Compound & Space group & Case & Theory & Remark & Result & lab value \\
\hline
Mg$_{2}$Mn$_{2}$S$_{3}$Se & R3m & - & LDA+U & not the ground state & largest on-site spin moment 4.523 μB & - \\
HfOHI & R-3m & - & DFT-LDA & - & hole eff. mass (directional harmonic avg.) 0.479 m_0 & - \\
Rb3YI6 & R-3 & - & PBEsol+D3(BJ)-ATM & doubtful: it relaxed to a cell whose proportions differ from the given one's by over 8% & formation energy -1.80 eV/atom & - \\
Ba$_{2}$AlInO$_{5}$ & Fmm2 & - & SevenNet-l3i5 (machine-learned potential) & - & atomic volume 16.3 Å³/atom & Ba2AlInO5 (P63/mmc): volume 15.78 Å³/atom (diffraction) \\
CaZn$_{5}$O$_{6}$ & C222 & - & r2SCAN+D3(BJ)-ATM & - & hole eff. mass (directional harmonic avg.) 1.036 m_0 & - \\
K$_{2}$PdS$_{2}$ & Cmc2$_{1}$ & - & DFT (PBEsol) & - & K$_{0}$ 36 GPa & - \\
Li$_{2}$Ga & Cmcm & - & DFT-LDA & - & D(E) averaged from about 0.2 eV below to about 0.2 eV above E$_{F}$ 0.229 states/eV per atom & - \\
LiScTe2 & P-3m1 & - & DFT (PBEsol) & without LO-TO splitting & highest optical phonon frequency at Γ 314 cm⁻¹ & - \\
strontium orthogermanate & I4/mmm & -1% biaxial strain in the (001) plane & DFT (PBEsol) & - & atomic volume 12.8 Å³/atom & - \\
Cs2CaI4 & I4/mmm & +0.8% biaxial strain in the (001) plane & PET-MAD-S 1.6 (machine-learned potential) & - & ΔE vs. the undeformed cell 0.565 meV/atom; ⟨σ$_{∥}$⟩ (tension positive) 0.214 GPa & - \\
PtB & P4/nmm & - & rSCAN & - & D(E) averaged from about 0.2 eV below to about 0.2 eV above E$_{F}$ 0.409 states/eV per atom & - \\
dihafnium silicide & I4/mcm & +1% uniaxial strain along [110] & r2SCAN meta-GGA & - & D(E) averaged from about 0.2 eV below to about 0.2 eV above E$_{F}$ 0.337 states/eV per atom; ΔE vs. the undeformed cell 1.364 meV/atom; stress along the uniaxial loading direction (positive for tension) 2.372 GPa & - \\
Mg$_{7}$CdO$_{8}$ & Cmmm & - & DFT (PBEsol) & without LO-TO splitting & highest optical phonon frequency at Γ 613 cm⁻¹ & - \\
manganese hexafluorozirconate & R-3 & on the lattice of MnVF6 & r2SCAN meta-GGA & - & mean distance to the closest neighbouring atom 2.011 Å; mean bond length between the Zr site and its 6 nearest neighbours 2.003 Å & - \\
antifluorite sodium selenide & - & - & DFT (PBEsol) & - & Voigt–Reuss–Hill shear modulus 15.32 GPa; Hill Young's modulus E$_{H}$ 38.35 GPa; elastic constant C$_{11}$ 45.79 GPa; elastic constant C$_{12}$ 15.62 GPa; elastic constant C$_{44}$ 15.49 GPa; Γ-point frequency of the computational cell's topmost phonon branch 226.6 cm⁻¹ & - \\
Cs3OI & Pm-3m & - & N12 & - & atomic volume 40.9 Å³/atom & - \\